Relaxed structures from a DFT study of Ba on B's site in BP (F-43m)

They can include metastable forms and reference structures, such as a clean host or a free molecule. Learned potentials proposed many of the starting structures, and made any amorphous part.

A periodic cell (B26BaP27, charge -1), relaxed in r2SCAN with forces of up to 0.56 eV/Å left:
54
Lattice="-6.8043 0 6.8043 0 6.8043 6.8043 -6.8043 6.8043 0" pbc="T T T"
Ba -6.808 6.815 0.711
P -3.4 3.404 3.353
P -5.674 5.676 3.372
P -7.933 7.937 3.374
B -2.267 2.275 4.504
B -4.533 4.534 4.503
B -6.803 6.807 4.522
P -5.679 3.394 5.617
P -7.941 5.668 5.643
P -3.393 5.68 5.616
P -10.213 7.934 5.616
P -5.665 7.944 5.644
P -7.927 10.22 5.618
B -4.518 2.29 6.688
B -2.286 4.518 6.689
B -6.793 4.534 6.773
B -9.076 6.817 6.772
B -4.529 6.796 6.773
B -6.813 9.08 6.773
P -7.921 3.391 7.891
P -10.219 5.688 7.892
P -5.665 5.67 7.906
P -7.94 7.944 7.906
P -3.385 7.924 7.893
P -10.205 10.209 7.904
P -5.684 10.222 7.891
P -11.884 8.531 8.394
P -8.526 11.885 8.393
B -9.071 4.537 9.026
B -6.803 6.807 9.038
B -4.533 9.075 9.025
B -6.799 2.339 9.116
B -4.549 4.554 9.064
B -11.28 6.808 9.11
B -2.327 6.803 9.113
B -9.055 9.06 9.064
B -6.806 11.277 9.112
P -7.942 5.669 10.16
P -10.175 7.932 10.203
P -5.664 7.945 10.159
P -12.483 10.245 10.209
P -7.927 10.176 10.207
P -10.237 12.487 10.206
B -6.801 4.529 11.291
B -9.088 6.808 11.282
B -4.521 6.805 11.285
B -11.333 9.083 11.343
B -6.804 9.085 11.288
B -9.079 11.334 11.343
P -8.034 8.028 12.261
P -12.381 12.394 12.271
P -10.206 10.208 12.477
B -9.062 9.066 13.548
B -11.348 11.352 13.549

A periodic cell (B26BaP27, charge +1), relaxed in r2SCAN with forces of up to 0.31 eV/Å left:
54
Lattice="-6.8043 0 6.8043 0 6.8043 6.8043 -6.8043 6.8043 0" pbc="T T T"
Ba -6.803 6.812 0.712
P -3.401 3.405 3.334
P -5.695 5.7 3.339
P -7.912 7.914 3.34
B -2.252 2.261 4.456
B -4.55 4.549 4.456
B -6.803 6.807 4.513
B -9.076 4.531 4.552
B -4.53 9.083 4.552
P -5.665 3.435 5.61
P -7.931 5.676 5.643
P -3.441 5.67 5.604
P -10.165 7.943 5.604
P -5.674 7.937 5.643
P -7.941 10.178 5.61
B -4.484 2.313 6.642
B -2.319 4.494 6.642
B -6.789 4.546 6.777
B -9.061 6.818 6.777
B -4.544 6.795 6.777
B -6.817 9.067 6.777
P -7.917 3.403 7.886
P -10.206 5.692 7.888
P -5.673 5.677 7.919
P -7.933 7.937 7.919
P -3.399 7.922 7.888
P -5.688 10.21 7.887
P -10.204 10.21 8.086
P -11.919 8.494 8.253
P -8.492 11.922 8.254
B -9.069 4.539 9.024
B -4.537 9.074 9.024
B -6.762 2.355 9.089
B -4.585 4.586 9.131
B -11.263 6.847 9.085
B -6.803 6.806 9.054
B -2.345 6.767 9.087
B -9.021 9.028 9.131
B -6.844 11.26 9.087
P -7.947 5.665 10.162
P -5.659 7.948 10.162
P -10.169 7.919 10.25
P -7.909 10.168 10.257
P -12.501 10.251 10.258
P -10.243 12.498 10.251
B -6.832 4.547 11.313
B -9.075 6.777 11.301
B -4.532 6.836 11.302
B -6.774 9.067 11.311
P -8.045 8.033 12.266
P -12.367 12.386 12.27
P -10.205 10.209 12.493
B -9.061 9.062 13.561
B -11.35 11.356 13.562

A periodic cell (B26BaP27, charge +3), relaxed in r2SCAN with forces of up to 0.33 eV/Å left:
54
Lattice="-6.8043 0 6.8043 0 6.8043 6.8043 -6.8043 6.8043 0" pbc="T T T"
B -2.274 2.272 0.036
B -4.529 4.538 0.037
Ba -6.806 6.81 0.304
P -3.401 3.405 3.368
P -5.692 5.699 3.357
P -7.913 7.914 3.357
B -4.521 0.053 4.518
B -6.762 2.281 4.52
B -2.256 2.266 4.483
B -9.063 4.546 4.548
B -4.546 4.543 4.483
B -0.039 4.529 4.521
B -6.803 6.807 4.517
B -2.281 6.756 4.518
B -4.543 9.068 4.548
P -5.668 3.437 5.647
P -3.441 5.668 5.645
P -10.165 7.945 5.644
P -7.939 10.176 5.647
P -7.926 5.683 5.652
P -5.679 7.931 5.652
B -4.495 2.308 6.702
B -2.306 4.501 6.702
B -6.798 4.552 6.791
B -9.055 6.813 6.79
B -4.55 6.801 6.791
B -6.808 9.062 6.79
P -7.921 3.42 7.912
P -10.185 5.69 7.915
P -5.677 5.679 7.925
P -7.929 7.935 7.925
P -3.421 7.924 7.915
P -5.685 10.193 7.912
P -10.205 10.209 8.038
P -11.971 8.435 8.29
P -8.439 11.983 8.29
B -6.799 2.308 9.066
B -9.07 4.537 9.061
B -4.572 4.57 9.101
B -11.299 6.808 9.068
B -6.803 6.807 9.06
B -2.308 6.805 9.069
B -9.034 9.043 9.102
B -4.536 9.077 9.061
B -6.806 11.306 9.065
P -7.931 5.677 10.178
P -10.186 7.938 10.228
P -5.675 7.936 10.178
P -12.484 10.223 10.227
P -7.927 10.196 10.227
P -10.226 12.48 10.229
P -8.271 8.262 12.131
P -12.142 12.159 12.135
P -10.206 10.209 12.463

A periodic cell (B26BaP27, charge +3, atomic moments summing to 1.1 μB), relaxed in r2SCAN with forces of up to 0.29 eV/Å left:
54
Lattice="-6.8043 0 6.8043 0 6.8043 6.8043 -6.8043 6.8043 0" pbc="T T T"
B -2.279 2.282 0.023
B -4.524 4.528 0.023
Ba -6.804 6.81 0.352
P -3.401 3.405 3.359
P -5.699 5.702 3.354
P -7.907 7.912 3.354
B -4.529 0.06 4.517
B -6.746 2.275 4.52
B -2.256 2.263 4.473
B -4.545 4.546 4.473
B -0.055 4.535 4.52
B -2.273 6.749 4.517
B -6.803 6.807 4.52
B -9.072 4.537 4.561
B -4.535 9.077 4.561
P -5.662 3.441 5.643
P -3.442 5.667 5.641
P -10.164 7.946 5.641
P -7.944 10.172 5.643
P -7.928 5.681 5.654
P -5.678 7.933 5.654
B -4.488 2.314 6.695
B -2.314 4.496 6.695
B -6.796 4.551 6.789
B -9.057 6.813 6.788
B -4.549 6.801 6.789
B -6.811 9.062 6.789
P -7.915 3.417 7.91
P -10.191 5.693 7.911
P -5.674 5.678 7.923
P -7.932 7.935 7.923
P -3.415 7.92 7.911
P -5.691 10.196 7.91
P -10.205 10.209 8.044
P -11.968 8.442 8.28
P -8.443 11.974 8.28
B -9.072 4.537 9.05
B -4.534 9.077 9.05
B -6.787 2.316 9.077
B -4.571 4.575 9.107
B -11.295 6.82 9.077
B -6.803 6.807 9.057
B -2.312 6.793 9.077
B -9.035 9.039 9.107
B -6.819 11.297 9.076
P -7.937 5.673 10.169
P -10.189 7.938 10.234
P -5.669 7.94 10.169
P -12.479 10.228 10.236
P -7.932 10.191 10.236
P -10.222 12.48 10.235
P -8.244 8.242 12.124
P -12.169 12.178 12.127
P -10.206 10.209 12.497

A periodic cell (B26BaP27, atomic moments summing to 0.5 μB), relaxed in r2SCAN with forces of up to 0.24 eV/Å left:
54
Lattice="-6.8043 0 6.8043 0 6.8043 6.8043 -6.8043 6.8043 0" pbc="T T T"
Ba -6.8 6.812 0.726
P -3.401 3.405 3.345
P -5.683 5.686 3.362
P -7.924 7.928 3.363
B -2.262 2.269 4.485
B -4.54 4.54 4.485
B -6.803 6.807 4.521
P -5.674 3.412 5.615
P -7.938 5.671 5.643
P -3.413 5.676 5.612
P -10.193 7.938 5.612
P -5.668 7.942 5.643
P -7.933 10.202 5.615
B -4.501 2.303 6.67
B -2.301 4.507 6.671
B -6.792 4.54 6.774
B -9.069 6.818 6.774
B -4.536 6.796 6.774
B -6.814 9.074 6.775
P -7.919 3.398 7.891
P -10.213 5.691 7.892
P -5.668 5.672 7.912
P -7.938 7.942 7.912
P -3.393 7.923 7.892
P -5.687 10.216 7.891
P -10.205 10.209 7.979
P -11.907 8.508 8.319
P -8.504 11.908 8.32
B -9.071 4.539 9.026
B -6.803 6.807 9.043
B -4.535 9.075 9.026
B -6.782 2.345 9.105
B -4.563 4.566 9.094
B -11.273 6.827 9.101
B -2.334 6.786 9.103
B -9.043 9.047 9.094
B -6.824 11.27 9.104
P -7.944 5.668 10.16
P -10.173 7.923 10.224
P -5.662 7.946 10.16
P -12.494 10.247 10.23
P -7.917 10.171 10.229
P -10.239 12.495 10.225
B -6.815 4.537 11.298
B -9.083 6.794 11.288
B -4.524 6.819 11.29
B -11.333 9.084 11.347
B -6.791 9.078 11.297
B -9.078 11.334 11.347
P -8.042 8.033 12.26
P -12.37 12.387 12.264
P -10.205 10.209 12.484
B -9.061 9.065 13.555
B -11.349 11.353 13.556

A periodic cell (B26BaP27, charge +2, atomic moments summing to 0.5 μB), relaxed in r2SCAN with forces of up to 0.35 eV/Å left:
54
Lattice="-6.8043 0 6.8043 0 6.8043 6.8043 -6.8043 6.8043 0" pbc="T T T"
Ba -6.796 6.815 0.526
P -3.401 3.405 3.345
P -5.7 5.705 3.336
P -7.906 7.909 3.336
B -4.521 0.046 4.508
B -6.764 2.277 4.515
B -2.251 2.26 4.457
B -4.551 4.549 4.457
B -0.037 4.533 4.515
B -6.803 6.807 4.511
B -2.281 6.764 4.508
B -9.07 4.539 4.556
B -4.537 9.074 4.556
P -5.662 3.443 5.625
P -7.927 5.682 5.648
P -3.447 5.665 5.621
P -10.16 7.948 5.62
P -5.679 7.932 5.648
P -7.944 10.171 5.625
B -4.482 2.319 6.658
B -2.321 4.49 6.659
B -9.078 2.276 6.803
B -11.332 4.534 6.803
B -6.792 4.551 6.785
B -9.058 6.817 6.785
B -4.549 6.796 6.785
B -6.815 9.063 6.785
P -7.917 3.412 7.901
P -10.197 5.693 7.902
P -5.674 5.676 7.927
P -7.933 7.937 7.927
P -3.41 7.92 7.903
P -5.689 10.201 7.901
P -10.206 10.208 8.087
P -11.934 8.477 8.254
P -8.479 11.939 8.257
B -9.068 4.541 9.041
B -4.538 9.073 9.041
B -6.77 2.334 9.074
B -4.581 4.582 9.131
B -11.281 6.837 9.073
B -6.803 6.807 9.061
B -2.325 6.777 9.073
B -9.026 9.031 9.131
B -6.836 11.28 9.074
P -7.939 5.671 10.175
P -10.184 7.92 10.244
P -5.667 7.942 10.175
P -12.498 10.233 10.248
P -7.913 10.184 10.248
P -10.228 12.497 10.244
P -8.17 8.162 12.198
P -12.242 12.259 12.2
P -10.206 10.209 12.484

A periodic cell (B26BaP27, charge +2, atomic moments summing to 1.6 μB), relaxed in r2SCAN with forces of up to 0.26 eV/Å left:
54
Lattice="-6.8043 0 6.8043 0 6.8043 6.8043 -6.8043 6.8043 0" pbc="T T T"
B -2.279 2.283 0.005
B -4.523 4.527 0.005
Ba -6.805 6.805 0.421
P -3.401 3.405 3.365
P -5.685 5.688 3.372
P -7.922 7.926 3.372
B -4.525 0.043 4.504
B -6.762 2.28 4.506
B -2.266 2.271 4.498
B -4.536 4.538 4.498
B -0.04 4.529 4.506
B -6.803 6.807 4.523
B -2.277 6.767 4.504
B -9.072 4.539 4.551
B -4.534 9.075 4.551
P -5.671 3.42 5.642
P -3.417 5.674 5.642
P -10.19 7.94 5.642
P -7.935 10.194 5.642
P -7.933 5.678 5.652
P -5.673 7.936 5.653
B -4.502 2.305 6.714
B -2.3 4.504 6.714
B -6.797 4.545 6.786
B -9.065 6.813 6.785
B -4.54 6.801 6.785
B -6.809 9.069 6.785
P -7.92 3.412 7.907
P -10.198 5.69 7.907
P -5.671 5.676 7.915
P -7.935 7.939 7.915
P -3.408 7.924 7.907
P -10.205 10.209 7.947
P -5.686 10.202 7.907
P -11.953 8.462 8.347
P -8.458 11.956 8.347
B -9.074 4.537 9.048
B -6.803 6.807 9.048
B -4.532 9.077 9.048
B -6.807 2.319 9.094
B -4.553 4.558 9.072
B -11.292 6.803 9.095
B -2.315 6.811 9.095
B -9.053 9.056 9.073
B -6.799 11.295 9.094
P -7.936 5.675 10.164
P -10.188 7.943 10.212
P -5.67 7.94 10.164
P -12.469 10.226 10.212
P -7.941 10.192 10.212
P -10.222 12.475 10.212
P -8.206 8.208 12.145
P -12.205 12.21 12.145
P -10.205 10.209 12.481

A periodic cell (B26BaP27, charge +2, atomic moments summing to 0.5 μB), relaxed in r2SCAN with forces of up to 0.17 eV/Å left:
54
Lattice="-6.8043 0 6.8043 0 6.8043 6.8043 -6.8043 6.8043 0" pbc="T T T"
Ba -6.923 6.891 0.512
B -2.276 4.513 2.238
P -3.409 3.375 3.347
P -5.713 5.677 3.332
P -7.92 7.883 3.344
B -2.264 2.232 4.464
B -4.561 4.52 4.456
B -0.039 4.505 4.518
B -2.292 6.724 4.508
B -6.814 6.777 4.512
B -4.552 9.05 4.556
P -5.67 3.415 5.633
P -3.457 5.634 5.627
P -7.941 5.653 5.65
P -10.174 7.917 5.62
P -5.691 7.904 5.648
P -7.953 10.144 5.624
B -4.49 2.285 6.667
B -2.327 4.459 6.668
B -6.804 4.524 6.786
B -9.071 6.789 6.785
B -4.562 6.766 6.785
B -6.824 9.036 6.784
B -2.298 9.064 6.805
B -4.548 11.319 6.8
P -7.925 3.386 7.905
P -5.684 5.647 7.93
P -10.208 5.66 7.9
P -7.941 7.907 7.924
P -3.425 7.888 7.905
P -5.694 10.174 7.897
P -10.218 10.176 8.075
P -11.942 8.432 8.26
P -8.469 11.912 8.257
B -4.549 9.046 9.042
B -4.588 4.551 9.129
B -2.339 6.743 9.082
B -11.297 6.796 9.064
B -6.814 6.779 9.061
B -9.037 9.003 9.12
B -13.579 9.113 9.087
B -6.834 11.26 9.063
P -7.945 5.638 10.174
P -10.201 7.897 10.238
P -5.673 7.91 10.174
P -7.929 10.164 10.238
P -10.245 12.471 10.246
P -12.51 10.212 10.252
B -4.533 6.812 11.313
B -6.764 9.055 11.316
B -9.084 11.32 11.358
P -8.248 8.202 12.129
P -12.3 12.28 12.245
P -10.227 10.192 12.485

A periodic cell (B26BaP27, charge +1), relaxed in r2SCAN with forces of up to 0.27 eV/Å left:
54
Lattice="-6.8043 0 6.8043 0 6.8043 6.8043 -6.8043 6.8043 0" pbc="T T T"
Ba -6.554 6.565 0.5
P -3.384 3.409 3.334
P -5.678 5.695 3.346
P -7.891 7.904 3.31
B -2.231 2.266 4.445
B -4.5 0.081 4.478
B -6.775 2.273 4.501
B -9.059 4.533 4.544
B -4.528 4.548 4.465
B -6.791 6.807 4.501
P -5.655 3.435 5.609
P -7.915 5.677 5.634
P -3.416 5.678 5.611
P -5.662 7.936 5.634
P -10.15 7.96 5.609
P -7.933 10.186 5.623
B -4.469 2.33 6.661
B -2.298 4.507 6.674
B -6.781 4.547 6.772
B -9.043 6.822 6.767
B -4.531 6.801 6.774
B -6.803 9.064 6.771
P -7.909 3.4 7.882
P -10.175 5.695 7.891
P -5.663 5.679 7.908
P -7.923 7.942 7.915
P -3.385 7.93 7.886
P -5.68 10.199 7.891
P -10.212 10.21 8.036
P -11.958 8.462 8.235
P -8.453 11.992 8.25
B -6.775 2.306 9.041
B -9.049 4.542 9.026
B -6.79 6.809 9.049
B -2.28 6.797 9.037
B -4.521 9.075 9.024
B -4.575 4.576 9.102
B -11.248 6.847 9.089
B -9.03 9.042 9.107
B -6.836 11.262 9.098
P -7.934 5.676 10.165
P -10.16 7.924 10.243
P -5.655 7.96 10.158
P -12.503 10.223 10.222
P -7.91 10.173 10.242
P -10.219 12.491 10.224
B -6.841 4.524 11.289
B -9.06 6.797 11.304
B -11.328 9.077 11.346
P -12.093 12.146 12.033
P -8.026 8.041 12.291
P -10.175 10.187 12.485
B -9.048 9.067 13.569
B -11.287 11.31 13.578

A periodic cell (B63BaP64, charge -1), relaxed in r2SCAN with forces of up to 0.17 eV/Å left:
128
Lattice="-9.0723 0 9.0723 0 9.0723 9.0723 -9.0723 9.0723 0" pbc="T T T"
Ba -9.017 8.965 0.638
B -2.336 0.007 2.342
B -4.533 2.266 2.267
B -0.009 2.334 2.341
B -6.809 4.544 2.268
B -4.542 6.81 2.268
B -9.078 6.719 2.361
B -6.722 9.078 2.359
P -3.401 3.404 3.402
P -5.672 5.675 3.403
P -7.941 7.941 3.435
P -10.206 10.205 3.42
B -2.273 2.271 4.544
B -4.535 4.536 4.536
B -6.8 6.798 4.548
B -13.62 9.07 4.548
B -11.355 6.793 4.568
B -9.075 9.072 4.561
B -4.52 9.074 4.56
B -6.8 11.348 4.567
B -9.073 13.618 4.555
P -5.67 3.405 5.67
P -7.942 5.666 5.676
P -3.402 5.673 5.671
P -10.215 7.935 5.686
P -5.664 7.943 5.677
P -12.48 10.207 5.672
P -7.936 10.215 5.688
P -10.206 12.482 5.674
B -11.34 4.531 6.814
B -6.803 4.54 6.808
B -13.617 6.807 6.814
B -9.072 6.801 6.812
B -4.537 6.804 6.81
B -11.345 9.074 6.811
B -6.803 9.07 6.813
B -13.603 11.342 6.805
B -9.076 11.343 6.812
B -4.532 11.338 6.816
B -11.341 13.607 6.807
B -6.81 13.615 6.815
P -7.94 3.406 7.932
P -10.206 5.67 7.946
P -5.664 5.669 7.944
P -12.478 7.943 7.944
P -7.937 7.938 7.944
P -3.399 7.947 7.938
P -14.741 10.207 7.927
P -10.21 10.21 7.943
P -5.669 10.208 7.947
P -12.476 12.481 7.941
P -7.941 12.479 7.945
P -10.2 14.749 7.934
B -6.75 2.321 9.03
B -2.323 6.747 9.038
B -9.067 4.535 9.077
B -11.342 6.804 9.077
B -6.802 6.801 9.075
B -13.608 9.08 9.074
B -9.073 9.072 9.077
B -4.535 9.066 9.079
B -11.341 11.34 9.073
B -6.805 11.341 9.078
B -13.601 13.602 9.068
B -9.08 13.609 9.076
B -4.542 13.613 9.07
P -10.203 3.403 10.205
P -12.479 5.673 10.209
P -7.935 5.675 10.212
P -10.208 7.939 10.212
P -5.674 7.936 10.213
P -14.746 7.956 10.204
P -12.47 10.214 10.211
P -7.938 10.209 10.212
P -3.397 10.205 10.203
P -14.71 12.505 10.193
P -10.212 12.471 10.212
P -5.671 12.481 10.209
P -12.508 14.705 10.196
P -7.953 14.752 10.202
P -16.451 10.783 10.732
P -10.794 16.437 10.755
B -11.338 4.536 11.34
B -6.8 4.549 11.347
B -9.072 6.803 11.343
B -11.341 9.072 11.343
B -6.804 9.072 11.343
B -13.59 11.343 11.349
B -9.072 11.341 11.343
B -4.556 6.794 11.35
B -11.348 13.581 11.351
P -10.205 5.67 12.479
P -12.48 7.945 12.48
P -7.939 7.941 12.476
P -14.696 10.211 12.53
P -10.206 10.209 12.477
P -5.666 10.207 12.476
P -17.016 12.515 12.519
P -12.472 12.469 12.483
P -7.942 12.483 12.477
P -14.753 14.75 12.482
P -10.213 14.69 12.533
P -12.521 17.014 12.522
B -11.342 6.805 13.601
B -9.071 9.073 13.608
B -11.338 11.335 13.619
B -6.803 11.344 13.597
B -13.612 13.608 13.616
B -9.077 13.59 13.628
B -15.88 15.876 13.614
P -10.211 7.94 14.734
P -12.482 10.196 14.74
P -7.933 10.218 14.732
P -10.196 12.487 14.735
P -17.026 14.728 14.726
P -14.724 17.027 14.721
P -14.742 12.482 14.764
P -12.483 14.742 14.765
B -9.076 6.764 15.82
B -11.369 9.078 15.84
B -6.755 9.083 15.812
B -9.073 11.378 15.832
P -10.343 10.366 16.826
P -16.833 16.856 16.758
P -12.49 12.492 17.028
P -14.737 14.738 17.031
B -11.361 11.364 18.123
B -15.861 15.864 18.125

A periodic cell (B63BaP64, charge +1), relaxed in r2SCAN with forces of up to 0.24 eV/Å left:
128
Lattice="-9.0723 0 9.0723 0 9.0723 9.0723 -9.0723 9.0723 0" pbc="T T T"
B -4.54 4.539 0.015
Ba -9.123 8.999 0.628
B -4.528 2.263 2.276
B -6.808 4.543 2.277
B -2.259 4.533 2.278
B -4.536 6.811 2.278
P -3.396 3.402 3.403
P -5.669 5.676 3.403
P -7.959 7.947 3.43
P -10.193 10.184 3.419
B -6.795 2.273 4.531
B -4.532 4.537 4.538
B -6.803 6.804 4.54
B -2.266 6.805 4.541
B -11.334 11.339 4.537
B -9.059 4.519 4.57
B -11.355 6.787 4.594
B -13.618 9.081 4.565
B -9.075 9.068 4.57
B -4.522 9.062 4.572
B -6.8 11.349 4.581
B -9.082 13.62 4.573
P -5.663 3.407 5.669
P -7.937 5.68 5.681
P -3.399 5.673 5.672
P -10.209 7.937 5.701
P -5.675 7.942 5.685
P -12.462 10.208 5.678
P -7.939 10.208 5.699
P -10.207 12.471 5.686
B -6.746 0.024 6.746
B -9.046 2.316 6.758
B -11.336 4.528 6.834
B -6.792 4.548 6.803
B -13.617 6.806 6.835
B -9.07 6.802 6.824
B -4.537 6.8 6.809
B -0.004 6.782 6.781
B -11.341 9.072 6.825
B -6.804 9.07 6.825
B -2.287 9.063 6.786
B -13.589 11.349 6.799
B -9.073 11.341 6.826
B -4.533 11.335 6.835
B -11.344 13.606 6.811
B -6.81 13.612 6.835
P -7.934 3.433 7.928
P -5.673 5.681 7.95
P -3.419 7.942 7.945
P -14.712 10.211 7.922
P -12.466 12.473 7.95
P -10.206 14.733 7.947
P -10.204 5.673 7.957
P -12.473 7.942 7.957
P -7.939 7.94 7.955
P -10.206 10.208 7.955
P -5.674 10.207 7.96
P -7.941 12.475 7.96
B -6.718 2.348 8.999
B -2.356 6.72 9.038
B -11.351 2.286 9.065
B -9.06 4.543 9.085
B -4.538 4.533 9.063
B -15.866 6.801 9.072
B -11.337 6.806 9.09
B -6.806 6.805 9.089
B -13.601 9.083 9.084
B -9.072 9.072 9.09
B -4.543 9.063 9.089
B -11.338 11.338 9.09
B -6.807 11.339 9.093
B -9.083 13.603 9.09
P -10.188 3.405 10.209
P -12.473 5.673 10.218
P -7.936 5.677 10.225
P -10.205 7.94 10.223
P -5.678 7.937 10.226
P -14.738 7.957 10.211
P -12.466 10.21 10.225
P -7.939 10.207 10.223
P -3.399 10.191 10.211
P -14.7 12.515 10.241
P -10.208 12.468 10.227
P -5.67 12.478 10.217
P -7.962 14.748 10.215
P -12.538 14.681 10.254
P -16.499 10.708 10.583
P -10.777 16.445 10.681
B -9.07 6.806 11.357
B -15.8 9.098 11.412
B -11.336 9.072 11.358
B -6.806 9.071 11.357
B -13.584 11.338 11.373
B -9.072 11.337 11.358
B -18.107 11.413 11.408
B -15.881 13.625 11.376
B -11.349 13.569 11.381
B -9.109 15.783 11.437
B -13.646 15.865 11.38
B -11.421 18.111 11.423
P -10.204 5.673 12.486
P -12.474 7.943 12.487
P -7.938 7.941 12.491
P -10.204 10.207 12.491
P -5.665 10.208 12.48
P -12.473 12.463 12.517
P -7.937 12.48 12.482
P -14.759 14.743 12.516
P -14.695 10.217 12.551
P -17.01 12.527 12.555
P -10.224 14.674 12.57
P -12.539 16.992 12.562
B -9.068 9.074 13.621
B -11.332 11.328 13.639
B -13.611 13.606 13.642
B -15.888 15.879 13.636
P -10.205 7.939 14.746
P -7.924 10.22 14.733
P -10.194 12.493 14.745
P -14.721 17.017 14.738
P -12.488 10.195 14.759
P -14.741 12.48 14.783
P -17.026 14.73 14.758
P -12.484 14.736 14.791
P -10.345 10.396 16.8
P -16.829 16.892 16.793
P -12.49 12.488 17.045
P -14.74 14.735 17.049

A periodic cell (B63BaP64, charge +2, atomic moments summing to 0.5 μB), relaxed in r2SCAN:
128
Lattice="-9.0723 0 9.0723 0 9.0723 9.0723 -9.0723 9.0723 0" pbc="T T T"
B -2.302 2.312 0.024
B -4.524 4.523 0.035
B -4.549 2.287 2.298
B -0.041 2.329 2.326
B -6.807 4.552 2.292
B -2.274 4.553 2.296
B -4.54 6.811 2.291
B -6.772 9.086 2.327
B -2.353 0.074 2.36
P -3.409 3.421 3.426
P -5.676 5.687 3.424
P -7.965 7.952 3.441
P -10.216 10.222 3.45
B -6.801 2.287 4.55
B -4.539 0.032 4.56
B -2.278 2.29 4.568
B -9.065 4.519 4.578
B -0.023 4.536 4.559
B -4.538 4.553 4.56
B -11.344 6.788 4.592
B -6.81 6.811 4.558
B -2.268 6.815 4.561
B -9.086 9.081 4.574
B -4.531 9.07 4.569
B -6.811 11.337 4.567
P -5.672 3.421 5.689
P -7.945 5.68 5.694
P -3.404 5.691 5.695
P -10.213 7.942 5.706
P -5.676 7.951 5.695
P -12.471 10.219 5.698
P -7.945 10.212 5.704
P -10.211 12.488 5.704
B -6.733 0.079 6.744
B -9.074 2.312 6.798
B -4.525 2.293 6.817
B -11.335 4.529 6.838
B -6.802 4.554 6.824
B -2.267 4.563 6.83
B -13.583 6.79 6.829
B -9.074 6.809 6.832
B -4.54 6.815 6.83
B -11.341 9.079 6.83
B -6.81 9.075 6.833
B -2.286 9.09 6.816
B -9.079 11.346 6.831
B -4.535 11.333 6.835
B -6.798 13.585 6.822
P -7.947 3.432 7.948
P -10.21 5.679 7.962
P -5.674 5.685 7.961
P -12.466 7.943 7.959
P -7.944 7.945 7.965
P -3.416 7.96 7.968
P -14.714 10.226 7.953
P -10.208 10.213 7.964
P -5.679 10.212 7.965
P -12.466 12.49 7.96
P -7.941 12.471 7.963
P -10.19 14.758 7.983
B -6.764 2.335 9.053
B -4.541 4.535 9.075
B -9.074 4.55 9.096
B -15.798 6.744 9.058
B -11.34 6.809 9.098
B -6.809 6.811 9.096
B -2.341 6.774 9.105
B -13.597 9.083 9.086
B -9.075 9.077 9.097
B -4.549 9.08 9.104
B -11.341 11.347 9.093
B -6.808 11.344 9.1
B -9.077 13.6 9.097
Ba -8.882 17.639 9.314
P -10.223 3.431 10.222
P -12.478 5.68 10.228
P -7.944 5.684 10.228
P -10.208 7.946 10.229
P -5.683 7.946 10.232
P -14.728 7.953 10.209
P -12.467 10.213 10.228
P -7.943 10.213 10.229
P -3.43 10.235 10.227
P -14.712 12.511 10.233
P -10.21 12.471 10.233
P -5.679 12.486 10.229
P -12.529 14.693 10.247
P -7.958 14.738 10.216
P -16.683 10.61 10.551
P -10.758 16.611 10.739
B -6.815 4.543 11.358
B -9.076 6.811 11.363
B -4.572 6.791 11.365
B -11.34 9.076 11.363
B -6.809 9.079 11.363
B -13.604 11.337 11.362
B -9.072 11.344 11.364
B -11.351 13.583 11.376
B -9.119 15.81 11.451
P -10.211 5.685 12.498
P -7.941 7.946 12.49
P -12.476 7.951 12.497
P -14.714 10.21 12.531
P -10.207 10.213 12.494
P -5.679 10.219 12.492
P -17.014 12.508 12.53
P -12.478 12.46 12.508
P -7.942 12.486 12.493
P -14.753 14.731 12.495
P -12.529 16.98 12.548
P -10.221 14.675 12.566
B -9.068 9.081 13.624
B -11.337 11.333 13.639
B -13.611 13.602 13.634
B -15.882 15.866 13.605
P -7.944 10.236 14.741
P -17.001 14.696 14.721
P -14.695 16.983 14.714
P -10.204 7.962 14.758
P -12.486 10.2 14.76
P -14.739 12.461 14.767
P -10.202 12.486 14.756
P -12.469 14.728 14.777
B -9.066 6.78 15.837
P -16.512 16.63 16.501
P -10.338 10.38 16.906
P -12.491 12.487 17.042
P -14.684 14.68 17.024
